Computed values

monoclinic La3Cu2Zn4 [C2/m, monoclinic], +1.2% shear strain between [100] and [010] by r2SCAN+D3(BJ)-ATM → mean density of states in a window of roughly ±0.2 eV centred on EF 0.768 states/eV per atom, strain energy per atom 0.202 meV/atom, shear component of the stress tensor 0.248 GPa
tetragonal Ti4TaGe5 [P4/mmm, tetragonal] by DFT (LDA) → mean density of states in a window of roughly ±0.2 eV centred on EF 0.675 states/eV per atom
NiNb2S4Se2 [C2/m], +1.2% shear strain between [001] and [010] by HISS → mean density of states in a window of roughly ±0.2 eV centred on EF 0.111 states/eV per atom
orthorhombic KCaNb2O6 [Cmmm, orthorhombic] by DFT-PBEsol → mean density of states in a window of roughly ±0.2 eV centred on EF 0.177 states/eV per atom
tetragonal Sc4Pd5In [P4/mmm, tetragonal] by BLYP → mean density of states in a window of roughly ±0.2 eV centred on EF 0.645 states/eV per atom
hexagonal UIr3B2 [P6/mmm, hexagonal], +1% uniaxial strain along [0001] by PBEsol+SOC → mean density of states in a window of roughly ±0.2 eV centred on EF 1.003 states/eV per atom, maximum site-projected spin moment 1.545 μB, magnitude of the largest atomic orbital magnetic moment 1.560 μB
Os3Pd4 [C2/m], on the lattice of Fe3Pd4 by DFT (LDA) → mean density of states in a window of roughly ±0.2 eV centred on EF 1.004 states/eV per atom
Mo2CrNbN4 [P-3m1] by DFT-r2SCAN → mean density of states in a window of roughly ±0.2 eV centred on EF 0.432 states/eV per atom, G_VRH 225.7 GPa, Young's modulus (Voigt–Reuss–Hill average) 558.1 GPa, C11 614.2 GPa, C12 213.1 GPa, C13 189.6 GPa
VPd3 [P63/mmc] by DFT-PBEsol → mean density of states in a window of roughly ±0.2 eV centred on EF 0.834 states/eV per atom, spin polarization around the Fermi energy 52.97 %, maximum site-projected spin moment 0.939 μB, magnetocrystalline anisotropy K per atom (K > 0 for an easy axis) -0.096 meV/atom, uniaxial magnetocrystalline anisotropy constant Ku (positive for easy axis) -1.089 MJ/m³, μ_orb of the most magnetic element -0.002 μB
hexagonal SrAuAs [P-6m2, hexagonal], -2.4% biaxial strain in the (0001) plane by LDA (VWN) → mean density of states in a window of roughly ±0.2 eV centred on EF 0.296 states/eV per atom, Fermi-surface average of vF 4.019 10⁵ m/s
Ti2Cr [I4/mmm], +1.5% biaxial strain in the (001) plane by DFT-HSE06 → mean density of states in a window of roughly ±0.2 eV centred on EF 0.882 states/eV per atom, Fermi-surface average of vF 4.038 10⁵ m/s
tetragonal UCoP2 [P4/nmm, tetragonal] by DFT-PBEsol → mean density of states in a window of roughly ±0.2 eV centred on EF 1.632 states/eV per atom, spin polarization around the Fermi energy 46.40 %, maximum site-projected spin moment 1.151 μB
orthorhombic PbSiGe2 [Amm2, orthorhombic] by r2SCAN+rVV10 → mean density of states in a window of roughly ±0.2 eV centred on EF 0.056 states/eV per atom
CrCl3 [Pm-3m] by WC (remark: not the ground state) → mean density of states in a window of roughly ±0.2 eV centred on EF 1.145 states/eV per atom, Fermi-surface average of vF 1.452 10⁵ m/s, spin polarization around the Fermi energy 99.65 %, maximum site-projected spin moment 2.671 μB [measured: CrCl3 (R-3): ordered moment 2.86 μB (for Cr, at 5.5 K, by neutron diffraction, on a single crystal)]
tetragonal TaNi6Cd [P4/mmm, tetragonal] by DFT (LDA) → mean density of states in a window of roughly ±0.2 eV centred on EF 0.784 states/eV per atom
trigonal Ti3NO2 [P-3m1, trigonal] by DFT-PBEsol → mean density of states in a window of roughly ±0.2 eV centred on EF 0.519 states/eV per atom
orthorhombic Ta3NbW2Co2 [Pmm2, orthorhombic], on the lattice of Ta3NbW2Ru2 by r2SCAN+rVV10 → mean density of states in a window of roughly ±0.2 eV centred on EF 0.711 states/eV per atom, spin polarization around the Fermi energy 45.08 %, maximum site-projected spin moment 1.616 μB
cubic CrSi [Pm-3m, cubic] by DFT (LDA) → mean density of states in a window of roughly ±0.2 eV centred on EF 1.267 states/eV per atom, Fermi-surface average of vF 3.415 10⁵ m/s, spin polarization around the Fermi energy -3.53 %, maximum site-projected spin moment 0.504 μB
tetragonal YFe2GeP [I4mm, tetragonal], -2.4% uniaxial strain along [110] by TPSS → mean density of states in a window of roughly ±0.2 eV centred on EF 0.600 states/eV per atom
hexagonal CoNiCu2 [P-6m2, hexagonal] by SOGGA → mean density of states in a window of roughly ±0.2 eV centred on EF 0.950 states/eV per atom, spin polarization around the Fermi energy -49.50 %, maximum site-projected spin moment 1.593 μB
tetragonal CoAlSn [I4mm, tetragonal] by DFT-PBEsol → mean density of states in a window of roughly ±0.2 eV centred on EF 0.463 states/eV per atom, Fermi-surface average of vF 5.071 10⁵ m/s
tetragonal Y2W [I4/mmm, tetragonal] by DFT-HSE06 → mean density of states in a window of roughly ±0.2 eV centred on EF 1.251 states/eV per atom, Fermi-surface average of vF 3.662 10⁵ m/s
tetragonal ordered LaP0.2Sb0.8 [I4/mmm, tetragonal], +3.6% biaxial strain in the (001) plane, other dimensions held by DFT-r2SCAN → mean density of states in a window of roughly ±0.2 eV centred on EF 0.057 states/eV per atom, strain energy per atom 36.52 meV/atom, average in-plane stress (tensile positive) 4.369 GPa
Mn3N [P6322], -1.6% biaxial strain in the (10-10) plane by DFT-r2SCAN (remark: doubtful: the average over energy may be far from the value at the Fermi level itself, and can even change the other way) → mean density of states in a window of roughly ±0.2 eV centred on EF 0.360 states/eV per atom, spin polarization around the Fermi energy 13.52 %